| Formula | Space group | System | Method | Remark | Result | measured |
|---|---|---|---|---|---|---|
| tetragonal Ti3Ta22Hg5 | #75 | - | r²SCAN | - | formation energy 0.0 eV/atom | - |
| MoB4 | R-3m | interstitial H | r²SCAN | in a cell of 15 atoms | binding energy of one added H atom -1.18 eV; volume that one added H atom takes up 2.1 Å³ | - |
| ThS2 | P-3m1 | - | r2SCAN+rVV10 | - | density 5.50 g/cm³; cohesive energy 6.29 eV/atom | ThS2 (Pnma): cohesive energy 6.15 eV per atom (heats of formation); ThS2 (orthorhombic, Pnma): density 7.36 g/cm³ |
| trigonal Zn4Ta2O9 | #165 | - | r2SCAN+rVV10 | - | electrons' distance to the next band at their edge 0.57 eV; holes' least distance to the next band, among the states near their edge 0.00 eV; hole mass in the lightest direction 1.48 mₑ; hole mass in the heaviest direction 1.96 mₑ; distance from the holes' edge to the other spin's 0.00 eV; holes' distance to the next band at their edge 0.31 eV | - |
| trigonal SrGe4O9 | #150 | - | HSE06 | without LO-TO splitting | highest zone-center phonon 936 cm-1 | - |
| Tm2GaSiSe4 | P-3m1 | - | HSE06 | - | volume 28 Å³/atom | - |
| rhombohedral Ca3Ta4O12F2 | #166 | - | HSE06 | - | magnetic moment 0.0 μB/atom | - |
| alpha-gallium sesquioxide | - | - | G0W0@r2SCAN (with r2SCAN's spin-orbit coupling added) | - | calculated least direct gap by G0W0 with spin-orbit coupling 5.49 eV; calculated excess of the least direct gap over the band gap by G0W0 with spin-orbit coupling 0.27 eV | - |
| trigonal lithium gallium disulfide | #156 | - | r²SCAN | - | volume 20 Å³/atom | LiGaS2 (Pna21): volume 20.01 Å³/atom (diffraction) |
| rhombohedral ZnBeS2 (11-20) surface | #160 | - | r²SCAN | - | ionization potential 6.3 eV | - |
| hexagonal CsYSe2 | #194 | - | r²SCAN | - | formation energy -2.0 eV/atom | - |
| tetragonal TaPd2 | #139 | - | r²SCAN | - | bulk modulus 225 GPa | - |
| Rh2O3(II)-type aluminum(III) oxide (001) surface | - | - | r²SCAN | - | surface energy 2.0 J/m2 | Al2O3 (phase not stated): mean surface energy 0.905 J/m² (polycrystal) |
| monoclinic NaSrPaZrO6 | #7 | - | r²SCAN | - | formation energy -3.4 eV/atom | - |
| GeSiS3 | P21/c | - | G0W0@r2SCAN | - | calculated excess of the least direct gap over the band gap by G0W0, before the exciton 0.02 eV | - |
| hexagonal Hf2Mo3N6 (0001) surface | #193 | - | r²SCAN | - | surface energy 2.0 J/m2 | - |
| BaSi2-type barium digermanide | - | - | r²SCAN | - | volume 31 Å³/atom | BaGe2 (I41/amd): volume 27.93 Å³/atom (diffraction) |
| rhombohedral Sc5Hf5C2N8 | #166 | - | r²SCAN | - | magnetic moment 0.0 μB/atom | - |
| orthorhombic RbKTa2Te2O12 | #44 | - | r²SCAN | - | magnetic moment 0.0 μB/atom | - |
| Pd3PbSnGe | Pnma | - | r²SCAN | - | formation energy -0.4 eV/atom | - |
| Mg3ZnTe4 | P-43m | - | r²SCAN | - | shear modulus 16 GPa; Young's modulus 41 GPa | - |
| orthorhombic ZrAsP | #62 | - | r²SCAN | - | formation energy -1.0 eV/atom | - |
| Sc2Ga4O9 | C2/m | (100) surface, another cut | r²SCAN | - | surface energy 0.7 J/m2 | - |
| K2NiTe2 | Immm | - | HSE06 | - | calculated band gap 1.3 eV | - |
| monoclinic SrBiO3 | #14 | - | HSE06 | - | calculated least direct gap 2.02 eV; calculated band gap with spin-orbit coupling 1.06 eV | - |
| monoclinic LiTlBa2Mg4W2O8(PO4)4 | #5 | - | r2SCAN+rVV10 | - | formation energy -2.7 eV/atom | - |
| BiNi5S4 | P4/mmm | - | r2SCAN+rVV10 | - | volume 14 Å³/atom | - |
| cubic Gd2NH3 | #224 | - | r²SCAN | - | largest atomic moment 6.86 μB; magnetisation 0.00 T; lead of parallel spins over the best other order -2 meV per magnetic atom | - |
| triclinic BiB7O12 | #1 | - | r²SCAN | - | volume 12 Å³/atom | - |
| monoclinic lithium tellurate | #15 | - | G0W0 with spin-orbit coupling | - | calculated band gap 5.3 eV | - |
| HfSn3O8 | Pmmm | - | r²SCAN | - | shear modulus 101 GPa; Young's modulus 260 GPa | - |
| trigonal Dy3CdO2(BH4)2Br4F | #143 | - | HSE06 | 4f levels left out | calculated band gap 5.1 eV | - |